| Formula | Space group | System | Functional | Remark | Result | lab value |
|---|---|---|---|---|---|---|
| Ga3BP3Sb | Pmm2 | Si substituting for P (site 3 of 3), 1 in 12 | r²SCAN | - | density of states within about 0.4 eV of the Fermi level 0.078 states/eV per atom | - |
| 4H-CdI2 | P63mc | sheet, 1 layer | PBE+D3(BJ) | - | calculated band gap 2.43 eV | bulk CdI2 (P63mc): band gap = 3.47 eV (an indirect gap, at an unstated temperature, from the absorption edge) |
| HfSnO3 | R-3, #148 | sheet, 1L | rev-vdW-DF2 | doubtful | electron effective mass 1.35 electron masses | - |
| Zn5MgO6 | Cm, #8 | Zn-site Fe (Fe_Zn) (site 3 of 5), 6.67% Fe-doped | r²SCAN | doubtful: the moment doesn't fit the electron count, so bands are partly filled on this k-mesh | net spin moment of the cell 4.262 μB; largest spin moment on one atom 3.366 μB | - |
| (001) β-Li2SO4 surface | - | 7.9 Å thick film | HSE06@PBE | - | calculated band gap 7.45 eV | - |
| hexagonal Ag2O | P-3m1 | neutral O vacancy, 27-atom cell | LDA | - | density of states within about 0.4 eV of the Fermi level 0.427 states/eV per atom | - |
| Nb4CN | P21/m | (010) surface, 4.7 Å film | r²SCAN | - | density of states within about 0.2 eV of the Fermi level 0.651 states/eV per atom | - |
| BAs | P6_3/mmc, #194 | sheet, 1L | vdW-DF-cx | - | ionization energy 5.01 eV | - |
| MgBaNa2PNO8 | P3, #143 | - | MACE-MPA-0+D3(BJ) (machine-learned potential) | - | formation energy -2.11 eV per atom | - |
| (11-20) ordered Sn0.25Si0.25Ge0.5 surface | R3m, #160 | H-terminated 4.2 Å slab | LDA | - | ionization energy 5.11 eV | - |
| Cu4YLi | F-43m, #216 | neutral Y monovacancy (V_Y), 24 atoms/cell | GGA-PBEsol | - | density of states within about 0.4 eV of the Fermi level 0.500 states/eV per atom | - |
| AlK2F5 | P4/mmm, #123 | neutral K monovacancy (V_K), 32 atoms/cell | AM05 | - | net spin moment of the cell 1 μB; largest spin moment on one atom 0.064 μB | - |
| MoSSe | P-6m2, #187 | Mo-site vanadium (next to 6 S), 1-in-8 replacement | MACE-MPA-0+D3(BJ) (machine-learned potential) | - | substitution energy 0.18 eV | - |
| Sn2S3Se | - | sheet | revPBE | - | ionization energy 6.22 eV | - |
| O3-TiNaO2 | - | neutral Ti monovacancy (V_Ti), 28 atoms/cell | r²SCAN | - | density of states within about 0.4 eV of the Fermi level 0.209 states/eV per atom; spin polarisation near the Fermi level 79.39 %; largest spin moment on one atom 0.459 μB | - |
| ordered Sn0.5Ge0.5O2 | Pmn2_1, #31 | - | PBEsol+D3(BJ) | doubtful: it includes the strain energy of another functional's geometry | formation energy -1.64 eV per atom | - |
| (11-20) AlN surface | - | 7.8 Å thick film | HSE06@PBE | - | calculated band gap 3.95 eV | bulk AlN (2H, P63mc): band gap = 6.2 eV (direct) |
| (110) zinc blende InN surface | - | 10.6 Å thick film | MS2 | - | electron affinity 4.79 eV | InN (P63mc): electron affinity = 5.8 eV (approximate) |
| ordered WS0.5Se1.5 | P3m1, #156 | neutral Se monovacancy (V_Se) (site 1 of 3), 24 atoms/cell | r2SCAN+D3(BJ) | - | calculated widest gap near the Fermi level 0.682 eV; calculated gap between filled and empty levels 0.682 eV | - |
| Ni3Al4 | C2/m | (001) surface, 6.2 Å film | RPBE | doubtful: it includes the strain energy of another functional's geometry | surface energy 2.07 J/m² | - |
| (11-20) AlIn2P2As surface | P3m1, #156 | 6.2 Å thick film | PBE0@PBE | - | calculated band gap 1.92 eV | - |
| Zn2SeTe | P3m1 | (11-20) surface, 8.2 Å film | PW91 | - | ionization energy 5.55 eV | - |
| BiSbSTe2 | R3m | sheet, 1 layer | PBE+D3(BJ) | - | formation energy -0.19 eV per atom | - |
| (100) Si3GeSn2 surface | Imm2, #44 | H-terminated 6.2 Å slab | revPBE | - | electron affinity 3.48 eV | - |